Simulation summary

compound	space group	system	observed	theory	remark	result
Ge1 Ni1 Ta1	Pnma	-	-	DFT-LDA	-	density of states within about 0.4 eV of the Fermi level 0.531 states/eV per atom
Al1 B3 Ga4 N8	Pmm2	-	-	r2SCAN meta-GGA	-	calculated smallest direct gap 3.314 eV
Bi1 Cl1 Te1	P3m1	-	-	r²SCAN+D3(BJ)	-	volume 33.0 Å³/atom
L12 Pt3Ga	-	[110], [001] shear strain component = +4.5%	-	DFT (PBEsol)	-	density of states within about 0.2 eV of the Fermi level 0.646 states/eV per atom; mean Fermi velocity 3.551 10⁵ m/s; energy relative to the unstrained cell 10.40 meV/atom; shear stress 5.022 GPa
Co1 Mg2 Sc2	I4/mmm	at a pressure of 8 GPa	-	DFT (PBEsol)	doubtful: the k-mesh, or the interpolation on it, may be too coarse	net moment 0.11 μB/atom
Cr3C2	Cmcm	-	Cr3C2 (Pnma): volume 8.98 Å³/atom (diffraction)	r2SCAN meta-GGA	-	volume 8.8 Å³/atom
Pb1 S4 Sr3	P4/mmm	cell parameters taken from Sr3CaS4	-	DFT (PBEsol)	-	hole mass (harmonic mean over directions) 0.202 m_e; shear modulus (Hill average) 34.14 GPa; Young's modulus (Hill average) 86.57 GPa; elastic constant C11 106.6 GPa; elastic constant C12 57.82 GPa
As1 Pd1 Rh1	P-62m	+1% uniaxial strain parallel to [0001]	-	PET-OMAD-S (machine-learned potential)	-	volume 14.7 Å³/atom
D019 Fe3Ga	P6_3/mmc	parallel spin alignment	-	WC	-	net moment 1.63 μB/atom
Fe3 Hf4 Mn1	P4/mmm	at a pressure of 2 GPa	-	revTPSS	-	calculated band gap 0.00 eV
Al1 Ga1 Rh2 Ti2	P-6m2	-	-	DFT (PBEsol)	-	density of states within about 0.2 eV of the Fermi level 0.639 states/eV per atom; shear modulus (Hill average) 57.80 GPa; Young's modulus (Hill average) 156.5 GPa; elastic constant C11 306.6 GPa; elastic constant C12 156.9 GPa; elastic constant C13 94.74 GPa
Mn4 Ni4 Pd1 Pt1	P4/m	-	-	PET-OMat-S (machine-learned potential)	-	lowest optical phonon at the zone centre (negative if imaginary) 112.3 cm⁻¹
Ga2 Hf1 Zr1	C2	-4.5% biaxial strain in (100), no Poisson relaxation	-	DFT (PBEsol)	-	density of states within about 0.4 eV of the Fermi level 0.580 states/eV per atom; energy relative to the unstrained cell 82.03 meV/atom; mean in-plane stress, positive in tension -17.21 GPa
WC-type ZrSe	P-6m2	-	-	RPA@r²SCAN	doubtful: it includes the strain energy of another functional's geometry	energy of formation -1.56 eV/atom
Au5 Fe2 Si1	Pbam	-	-	optB86b-vdW	not the ground state	net moment 0.73 μB/atom
Ru1 Sc6 Te2	P-62m	-2.25% uniaxial strain parallel to [1-100]	-	DFT (PBEsol)	-	energy relative to the unstrained cell 2.294 meV/atom; uniaxial stress, positive in tension -1.606 GPa